| compound | symmetry | case | theory | remark | result | experiment |
|---|---|---|---|---|---|---|
| ordered Mg0.5Zn0.5O | R-3m | - | PET-MAD-S 1.6 (machine-learned potential) | - | relative total energy (Pm phase taken as zero) -5.73 meV per atom | - |
| In5P2As3 | C2 | - | PET-OMat-S+D3(BJ) (machine-learned potential) | - | lowest zone-centre optic mode frequency (negative when imaginary) 61.38 cm-1 | - |
| Ti2ZrPb3O9 | Pm | -1.6% uniaxial deformation along [001] | PBEsol | - | maximum distance from Ti to its first-shell neighbors 2.242 Å; average Poisson strain 0.586 % | - |
| Pt2Mo-type MoNi2 | Immm | - | LDA | - | density of states N(E) averaged over approximately EF ± 0.2 eV 0.702 states/eV per atom; Fermi-surface average of vF 3.890 10⁵ m/s | - |
| BiK6As | P4/mmm | - | PBE | - | elastic modulus C33 15.81 GPa; elastic modulus C44 11.89 GPa; ν (Hill average) 0.285; longitudinal wave speed cL in a polycrystal 2.730 km s⁻¹; polycrystalline transverse sound velocity 1.497 km s⁻¹; θD from elastic constants 147.8 K | - |
| MnLiRbO2 | C2/m | - | PBE+U | - | cell volume per atom 15.1 A^3/atom | - |
| FeNiGe | P63/mmc | - | LDA (VWN) | - | magnetization M 0.72 μB/atom | - |
| ordered Hf0.5Zr0.5O2 | Pc | - | PBE | - | electron band mass 2.03 m_e | - |
| BC8 elemental silicon | - | - | PET-MAD-S 1.6 (machine-learned potential) | without LO-TO splitting | top zone-centre optical mode 453 cm-1 | Si (diamond cubic, Fd-3m): highest zone-centre phonon = 520 cm⁻¹ (single crystal, micro-Raman) |
| GaBNSb | R3m | pressurized to 9 GPa | LAK | - | density of states N(E) averaged over approximately EF ± 0.2 eV 0.090 states/eV per atom | - |
| InGaAlN3 | Cm | - | PBEsol | - | incompressibility 172 GPa | - |
| PbFCl-type SrFBr | - | shear strain of +3.6% between the [001] and [110] directions | MACE-MPA-0 (machine-learned potential) | doubtful: it relaxed to a cell whose proportions differ from the given one's by over 8% | strain energy 1.928 meV per atom; shear stress τ 0.742 GPa | - |
| lithium bismuthate | R3c | - | SCAN | - | calculated minimum direct band gap 1.199 eV | LiBiO3 (Pccn): optical gap = 1.8 eV (diffuse reflectance) |
| AlPb2 | I4/mmm | - | LDA | - | cell volume per atom 25.6 A^3/atom | - |
| TiPbO2Se | P4/mmm | at the lattice parameters of PbTiO2S | r2SCAN | doubtful | density of states N(E) averaged over approximately EF ± 0.2 eV 0.056 states/eV per atom | - |
| FeZnSe2 | P-4m2 | +2% [001] uniaxial strain, lateral dimensions fixed | rev-vdW-DF2 | - | avg. NN distance rNN 2.484 Å; shortest Se–neighbor distance in the first coordination shell 2.484 Å; maximum distance from Se to its first-shell neighbors 2.484 Å | - |
| Cd2AsBr | - | 2D sheet | PBE | doubtful | E_vac − EF 4.64 eV | - |
| PbSi3Ge4 | P3m1 | - | rSCAN | - | density of states N(E) averaged over approximately EF ± 0.2 eV 0.133 states/eV per atom | - |
| nickel | - | spin polarization neglected | PBEsol | - | cell volume per atom 10.3 A^3/atom | Ni (Fm-3m): volume = 10.94 Å³/atom (293 K, diffraction) |
| BeBr2 | Ibam | -2.4% uniaxial strain along [001] | LDA | - | cell volume per atom 23.8 A^3/atom | unstrained BeBr2 (Ibam): volume = 26.77 Å³/atom (diffraction) |
| molybdenum(IV) selenide | - | 2D sheet | PBEsol | without LO-TO splitting | top zone-centre optical mode 355 cm-1 | - |
| Si8C7Ge | Pm | -0.75% uniaxial deformation along [010] | PBEsol | - | maximum distance from Ge to its first-shell neighbors 2.239 Å; average Poisson strain 0.126 % | - |
| PIN | Amm2 | (100) in-plane biaxial strain of -2% | SevenNet-0 (machine-learned potential) | - | cell volume per atom 14.9 A^3/atom | - |
| Nb2HfPb3O9 | Cmmm | (100) in-plane biaxial strain of +2% | LDA | - | maximum distance from O to its first-shell neighbors 2.057 Å; lattice strain perpendicular to the (100) planes -2.325 % | - |